First-principles data

crystal  space group  case  functional  atomic volume [Å3/atom]  experiment
Al₂CuTi  P3m1  -  PET-MAD-S 1.6 (machine-learned potential)  15.1  -
body-centered cubic Li  -  under 2 GPa pressure  MEAM (force field)  18.8  Li (Im-3m) at ambient pressure: volume 21.05 Å³/atom (20 K, diffraction)
LiBaF3  Pm-3m  -  PBEsol  12.4  -
omega-phase Ti  -  -0.5% biaxial strain parallel to (0001)  GFN1-xTB (tight binding)  18.1  unstrained Ti (P63/mmc): volume 17.66 Å³/atom (diffraction)
sinoite (N₂OSi₂)  -  -  AM05  11.9  volume 11.82 Å³/atom (diffraction)
FeSi-type SiTc  -  -  LDA  13.0  -
rock salt CZr  Fm3̄m  -  r2SCAN  13.1  volume 12.98 Å³/atom (298 K, diffraction)
HfWAlC  P-6m2  -  PBEsol  14.4  -
rock-salt NaF  Fm-3m  -  LDA  11.2  volume 12.44 Å³/atom (303 K, diffraction)
half-Heusler CoSbTi  -  +2.4% biaxial strain parallel to (001)  WC  17.2  -
rhombohedral Al₄C₃  -  under 8 GPa pressure  AM05  11.0  Al4C3 (R-3m) at ambient pressure: volume 11.42 Å³/atom (diffraction)
wurtzite CdTe  P6₃mc  -  PBEsol  34.2  CdTe (F-43m): volume 34.01 Å³/atom (diffraction)
hexagonal close-packed Lu  -  uniaxial strain ε = +1% along [0001]  PBE  29.2  unstrained Lu (P63/mmc): volume 29.50 Å³/atom (diffraction)
Al₂InN₃  I4̄m2  -  PBE  12.3  -
N₄Nb₂TaZr  P4mm  -  PBEsol  10.8  -
hexagonal-diamond Ge  P6₃/mmc  under 1.5 GPa pressure  r2SCAN  22.4  Ge (Fd-3m) at ambient pressure: volume 22.64 Å³/atom (298 K, diffraction)